{"compound": "Sc2In2N", "space_group": "R-3m", "method": "r2SCAN meta-GGA", "ρ [g/cc]": 5.83, "signed distance to the hull of all other phases (positive above) [meV/atom]": 105, "cohesive energy per atom [eV per atom]": 4.58, "N(E_F) [per eV per atom]": 0.57}
{"compound": "LaCu2O4", "space_group": "I41/a, tetragonal", "method": "r2SCAN+U", "atomic volume [Å^3/atom]": 12}
{"compound": "Ba3LaZr2Ti2N8", "space_group": "Pm, monoclinic", "method": "r2SCAN+rVV10, for the best-conducting or the mean polarisation", "lowest plasmon energy ħω_p (highest-conductivity or averaged polarization) [eV]": 1.07}
{"compound": "LiZnAlS3", "space_group": "Cc, monoclinic", "method": "r2SCAN meta-GGA", "remark": "without LO-TO splitting", "top zone-centre optical mode [cm⁻¹]": 474}
{"compound": "BaMg3Zn2", "space_group": "P6/mmm, hexagonal", "system": "(20-21) surface plane", "method": "r2SCAN meta-GGA", "work function Φ [eV]": 3.0}
{"compound": "IrGa2", "space_group": "Fm-3m, cubic", "method": "r2SCAN+rVV10", "magnetic moment per atom [μB per atom]": 0.0}
{"compound": "YSi2 (yttrium disilicide)", "space_group": "Cmmm, orthorhombic", "experiment": "YSi2 (P6/mmm): volume = 17.71 Å³/atom (diffraction)", "method": "r2SCAN meta-GGA", "atomic volume [Å^3/atom]": 19}
{"compound": "MgNb2O4", "space_group": "Pbcn, orthorhombic", "method": "r2SCAN meta-GGA", "magnetic moment per atom [μB per atom]": 0.0}
{"compound": "FeCo5Ga4", "space_group": "P4/mmm", "method": "r2SCAN meta-GGA", "E_f [eV per atom]": -0.2}
{"compound": "Y3Zn2Al2Ge4As", "space_group": "R3m, rhombohedral", "method": "r2SCAN, with independent particles", "k_film(365 nm)": 2.65, "film refractive index at 365 nm": 3.33}
{"compound": "W5PtC4", "space_group": "P-6m2, hexagonal", "method": "r2SCAN meta-GGA", "ρ [g/cc]": 16.77, "signed distance to the hull of all other phases (positive above) [meV/atom]": 96, "cohesive energy per atom [eV per atom]": 7.70, "N(E_F) [per eV per atom]": 0.28}
{"compound": "CsCuO", "space_group": "Cmcm, orthorhombic", "system": "temperature: 300", "method": "Boltzmann equation in PET-MAD, on a structure that the potential relaxed and DFT didn't", "κ_C/(κ_P + κ_C) at 300 K (phonon BTE, ML potential) [%]": 11.71, "τ_4ph⁻¹/τ_tot⁻¹ for heat-carrying phonons at T = 300 K (machine-learned potential, Boltzmann equation) [%]": 20.9, "thermal-conductivity-weighted median phonon mean free path at 300 K from the BTE with a machine-learning interatomic potential [nm]": 2.6, "a-axis lattice thermal conductivity at 300 K (BTE, machine-learned potential) [W/mK]": 0.75, "BTE-calculated LTC along the b axis at 300 K using a machine-learning force field (MLFF) [W/mK]": 0.51, "lattice thermal conductivity along the c axis at 300 K (BTE, MLIP) [W/mK]": 1.87}
{"compound": "Ca3WO6 (tricalcium tungstate)", "space_group": "R-3, rhombohedral", "system": "(01-12) surface plane", "method": "r2SCAN+U", "surface energy [J m-2]": 1.1}
{"compound": "langbeinite (sulfate of potash magnesia)", "experiment": "volume = 12.84 Å³/atom (diffraction)", "method": "HSE06 hybrid DFT", "atomic volume [Å^3/atom]": 13}
{"compound": "Eu2Ta4WMoS12", "space_group": "Amm2, orthorhombic", "method": "r2SCAN meta-GGA", "atomic volume [Å^3/atom]": 21}
{"compound": "Ga2Se5", "space_group": "I4/m, tetragonal", "method": "HSE06+D3", "atomic volume [Å^3/atom]": 23}